{"compound": "In2GaP2As", "space_group": "Imm2", "method": "MACE-MPA-0 (machine-learned potential)", "atomic volume [Å^3/atom]": 25.6}
{"compound": "Cr2FeS4", "space_group": "#227", "system": "+1.2% strain applied along the [110] axis", "method": "PBEsol", "atomic volume [Å^3/atom]": 16.4, "experiment": "unstrained Cr2FeS4 (Fd-3m): volume = 17.85 Å³/atom (diffraction)"}
{"compound": "SnZn2GeO6", "space_group": "#146", "system": "+1.5% (10-10) biaxial strain", "method": "rigid-ion Morse (force field)", "atomic volume [Å^3/atom]": 10.4}
{"compound": "2H-Si0.5Ge0.5", "system": "+2% strain applied along the [1-100] axis", "method": "GFN1-xTB (tight binding)", "atomic volume [Å^3/atom]": 23.4}
{"compound": "B2 MgAg", "space_group": "Pm-3m", "system": "at 8 GPa", "method": "PET-OMAD-S (machine-learned potential)", "atomic volume [Å^3/atom]": 16.1, "experiment": "MgAg (Pm-3m) at ambient pressure: volume = 18.00 Å³/atom (diffraction)"}
{"compound": "ZrSiS", "space_group": "#129", "method": "PET-MAD-S 1.6 (machine-learned potential)", "atomic volume [Å^3/atom]": 17.1, "experiment": "volume = 16.95 Å³/atom (diffraction)"}
{"compound": "cinnabar-type CdTe", "space_group": "P3221", "method": "LDA+SOC", "atomic volume [Å^3/atom]": 29.3, "experiment": "CdTe (F-43m): volume = 34.01 Å³/atom (diffraction)"}
{"compound": "SiSn", "space_group": "I-4m2", "system": "at 1.5 GPa", "method": "PBEsol", "atomic volume [Å^3/atom]": 20.6}